{"formula": "tetragonal aluminum arsenate", "sg": "I-4, #82", "case": "(001) biaxial strain, ε∥ = +3%, ε⊥ = 0", "xc": "DD-r²SCANH", "theoretical smallest direct gap [eV]": 9.361}
{"formula": "monoclinic Sr3NF3", "sg": "P21/m, #11", "case": "keeping the Ba3NF3 lattice", "xc": "hybrid DFT (HSE06)", "theoretical smallest direct gap [eV]": 2.529}
{"formula": "tetragonal SnZn2SiN4", "sg": "I-4, #82", "case": "(001) biaxial strain, ε = -2%", "xc": "DD-RSH-CAM", "theoretical smallest direct gap [eV]": 3.422}
{"formula": "Y2Se3", "sg": "C2/m", "xc": "hybrid DFT (HSE06)", "theoretical smallest direct gap [eV]": 2.555}
{"formula": "orthorhombic Al2Ga2N3As", "sg": "Cmm2, #35", "case": "keeping the Ga2Al2N3P lattice", "xc": "hybrid DFT (HSE06)", "theoretical smallest direct gap [eV]": 0.404}
{"formula": "NaBaSF", "sg": "P4/nmm", "case": "+3.6% uniaxial strain along [001], other dimensions held", "xc": "hybrid DFT (HSE06)", "theoretical smallest direct gap [eV]": 4.128}
{"formula": "rhombohedral WSrBa2O6", "sg": "R-3, #148", "xc": "r²SCANh", "theoretical smallest direct gap [eV]": 4.262}
{"formula": "trigonal RhAgCs2Cl6", "sg": "P-3m1, #164", "case": "(10-10) biaxial strain, ε = +1%", "xc": "hybrid DFT (HSE06)", "theoretical smallest direct gap [eV]": 2.640}
{"formula": "orthorhombic SnKH", "sg": "Ama2, #40", "case": "(001) biaxial strain, ε = -3%", "xc": "N12-SX", "remark": "doubtful: the cells may differ in a second way, such as a distortion that only some of them made, so their differences needn't come from the stated change", "theoretical smallest direct gap [eV]": 1.419}
{"formula": "rhombohedral PtSnHfSe6", "sg": "R3, #146", "case": "(0001) biaxial strain, ε = +2.4%", "xc": "HSEsol", "theoretical smallest direct gap [eV]": 1.434}
{"formula": "GaAl3N4", "sg": "Amm2", "case": "-1% uniaxial strain along [100]", "expt.": "Al0.75Ga0.25N (alloy, wurtzite, P63mc): band gap = 5.25 eV (film, 300 K, deep-UV photoluminescence)", "xc": "GW (G0W0 from HSE06)", "theoretical smallest direct gap [eV]": 5.056}
{"formula": "rhombohedral AlZnSbTe", "sg": "R3m, #160", "xc": "hybrid DFT (HSE06)", "theoretical smallest direct gap [eV]": 1.992}